First-principles data

Formula; Symmetry; System; Method; Remark; Result; experiment
SbFeO2F2; C2/c; Se substituting for O, 1 in 12; PBE0; -; "calculated largest eigenvalue gap in the neighborhood of the Fermi level 2.535 eV; calculated gap between the highest occupied and lowest unoccupied levels 2.535 eV; net magnetic moment of the simulation cell (spin only) 0.000 Bohr magnetons; largest on-site spin moment 4.226 Bohr magnetons"; -
ZnTe; F-43m; Ti substituting for Zn, 1 in 16; GW (G0W0@r2SCAN); doubtful; calculated largest eigenvalue gap in the neighborhood of the Fermi level 1.502 eV; undoped ZnTe (F-43m): band gap 2.39 eV (2 K)
InGa2Al3Sb6; Pm; Tl substituting for Ga (site 1 of 2), 1 in 8; r2SCANh; -; "calculated largest eigenvalue gap in the neighborhood of the Fermi level 1.395 eV; calculated gap between the highest occupied and lowest unoccupied levels 1.395 eV"; -
CsHg₂InSe₄; I222; As dopant on a Se site, 1 in every 16 substituted; PBEsol; doubtful; calculated largest eigenvalue gap in the neighborhood of the Fermi level 0.614 eV; -
NaLi₂LaBi₂; C2/m; Mg dopant on a Na site, 1 in every 4 substituted; r2SCAN+D3(BJ)-ATM; -; "calculated largest eigenvalue gap in the neighborhood of the Fermi level 0.328 eV; calculated gap between the highest occupied and lowest unoccupied levels 0.000 eV"; -
Zn₂SnSiN₄; I-4; -; HSE06; -; "calculated largest eigenvalue gap in the neighborhood of the Fermi level 2.796 eV; calculated gap between the highest occupied and lowest unoccupied levels 2.796 eV"; -
Cd3HgS4; P-43m; -; DD-r2SCANH; -; "calculated largest eigenvalue gap in the neighborhood of the Fermi level 1.709 eV; calculated gap between the highest occupied and lowest unoccupied levels 1.709 eV"; -
kesterite Cu2ZnSnSe4; I-4; -; PBE0; doubtful; calculated largest eigenvalue gap in the neighborhood of the Fermi level 1.405 eV; band gap 1.05 eV (kesterite, direct, at zone centre, diffuse reflectance and transmission)
Cd₃Zn₂Se₂Te₃; Cm; -; PBEsol; -; "calculated largest eigenvalue gap in the neighborhood of the Fermi level 0.320 eV; calculated gap between the highest occupied and lowest unoccupied levels 0.320 eV"; -
Sc₂MnS₄; C2/m; Au dopant on a Mn site, 1 in every 4 substituted; HSE06; -; "calculated largest eigenvalue gap in the neighborhood of the Fermi level 1.193 eV; calculated gap between the highest occupied and lowest unoccupied levels 0.572 eV; net magnetic moment of the simulation cell (spin only) 4 Bohr magnetons; largest on-site spin moment 4.529 Bohr magnetons"; -
Hg₂NiTeO₆; R-3; -; r2SCAN; not the ground state; "calculated largest eigenvalue gap in the neighborhood of the Fermi level 0.487 eV; calculated gap between the highest occupied and lowest unoccupied levels 0.487 eV"; -
AgFe₂GaTe₄; I-42m; Rh dopant on a Fe site, 1 in every 8 substituted; r2SCANh; doubtful; "calculated largest eigenvalue gap in the neighborhood of the Fermi level 1.044 eV; calculated gap between the highest occupied and lowest unoccupied levels 1.044 eV"; -
BaSrAg₂Te₂F₂; P4mm; Se dopant on a Te site (site 2 of 2), 1 in every 8 substituted; HSE06; -; "calculated largest eigenvalue gap in the neighborhood of the Fermi level 2.203 eV; calculated gap between the highest occupied and lowest unoccupied levels 2.203 eV"; -
mercuric telluride; F-43m; Sb dopant on a Hg site, 25% Sb-doped; HSE06; -; "calculated largest eigenvalue gap in the neighborhood of the Fermi level 0.411 eV; calculated gap between the highest occupied and lowest unoccupied levels 0.000 eV"; undoped HgTe (F-43m): band gap 0.0 eV (300 K)
HfGe₂SiO₈; C2/m; neutral antisite Hf on the Ge sublattice, 24-atom supercell; r2SCAN+rVV10; -; "calculated largest eigenvalue gap in the neighborhood of the Fermi level 4.021 eV; calculated gap between the highest occupied and lowest unoccupied levels 4.021 eV"; -
LaGaSe₂; Pm; Te dopant on a Se site (next to 1 Ga), 8.33% Te-doped; M08-HX; -; "calculated largest eigenvalue gap in the neighborhood of the Fermi level 2.925 eV; calculated gap between the highest occupied and lowest unoccupied levels 2.925 eV"; -
beta-TaNO; P2₁/c; P dopant on a N site, 4.17% P-doped; DD-RSH-CAM; -; "calculated largest eigenvalue gap in the neighborhood of the Fermi level 2.487 eV; calculated gap between the highest occupied and lowest unoccupied levels 2.487 eV"; undoped TaNO (P21/c): band gap 2.5 eV (approximate value)
LiCa₂ReO₆; C2/m; -; HSE06; -; "calculated largest eigenvalue gap in the neighborhood of the Fermi level 3.387 eV; calculated gap between the highest occupied and lowest unoccupied levels 3.387 eV"; -
Fe3Al2Si3; P-1; Sn substituting for Si (11-fold site), 4.17% Sn; MGGAC; -; "calculated largest eigenvalue gap in the neighborhood of the Fermi level 0.537 eV; calculated gap between the highest occupied and lowest unoccupied levels 0.537 eV"; undoped Fe3Al2Si3 (P-1): band gap 0.18 eV (polycrystal, Arrhenius plot of resistivity)
RbNbCl6; R-3m; -; HSE06; -; "calculated largest eigenvalue gap in the neighborhood of the Fermi level 3.058 eV; calculated gap between the highest occupied and lowest unoccupied levels 3.058 eV"; -
In8As7Sb; I-42m; -; HSE06; -; "calculated largest eigenvalue gap in the neighborhood of the Fermi level 0.288 eV; calculated gap between the highest occupied and lowest unoccupied levels 0.288 eV"; -
LiTlPb₂O₆; R3; In dopant on a Pb site (site 2 of 2), 1 in every 8 substituted; LDA; -; "calculated largest eigenvalue gap in the neighborhood of the Fermi level 0.269 eV; calculated gap between the highest occupied and lowest unoccupied levels 0.000 eV"; -
Fr₂TlRhF₆; Fm-3m; -; HSE06; -; "calculated largest eigenvalue gap in the neighborhood of the Fermi level 4.423 eV; calculated gap between the highest occupied and lowest unoccupied levels 4.423 eV"; -
GeBi₂Te₄; R-3m; -; HSE06; -; "calculated largest eigenvalue gap in the neighborhood of the Fermi level 0.939 eV; calculated gap between the highest occupied and lowest unoccupied levels 0.939 eV"; band gap 0.2 eV (0 K)